First-principles data

Formula & Symmetry & Case & observed & Theory & Remark & Highest Γ-point phonon frequency [cm^-1] \\
\hline
trigonal InBN$_{2}$ & P3m1 & - & - & PBE & without LO-TO splitting & 1121 \\
orthorhombic ordered W$_{0.25}$Mo$_{0.75}$ & Cmmm & -3% [010] uniaxial strain & - & PBEsol & without LO-TO splitting & 267 \\
orthorhombic ordered Cd$_{0.25}$Hg$_{0.75}$Se$_{0.25}$Te$_{0.75}$ & Pmm2 & - & - & Stillinger-Weber (force field) & without LO-TO splitting & 228 \\
orthorhombic YSc$_{2}$In$_{2}$N$_{5}$ (yttrium scandium indium nitride) & Immm & - & - & r2SCAN & without LO-TO splitting & 607 \\
rhombohedral intermetallic CoPt$_{2}$Cu & R3m & - & - & PET-OMat-S (machine-learned potential) & without LO-TO splitting & 262 \\
rhombohedral Bi$_{3}$Sb (bismuth antimonide) & R3m & biaxially strained by +1.5% in the (0001) plane & - & PET-OMAD-S (machine-learned potential) & without LO-TO splitting & 122 \\
tetragonal Ti$_{2}$CO$_{2}$ & I$\bar{4}$m2 & +3% strain along [100], no Poisson relaxation & - & PET-MAD-S 1.6 (machine-learned potential) & without LO-TO splitting & 734 \\
HfSSe & - & two-dimensional crystal & - & PW91 & without LO-TO splitting & 305 \\
α-LiAlO2 & R-3m & +2% biaxial strain in the (0001) plane, other dimensions held & - & PBE+D3(BJ) & without LO-TO splitting & 693 \\
tetragonal ordered NaAuTe$_{0.5}$Se$_{0.5}$ & P4mm & pressurized to 0.5 GPa & - & PBEsol & without LO-TO splitting & 175 \\
orthorhombic TiNbO$_{4}$ (titanium niobium oxide) & Pmn2$_{1}$ & - & - & MACE-MPA-0 (machine-learned potential) & without LO-TO splitting & 585 \\
AlN (aluminum nitride) & - & - & AlN (F-43m): highest zone-centre phonon = 646 cm⁻¹ (film, infrared spectroscopic ellipsometry) & LDA & without LO-TO splitting & 732 \\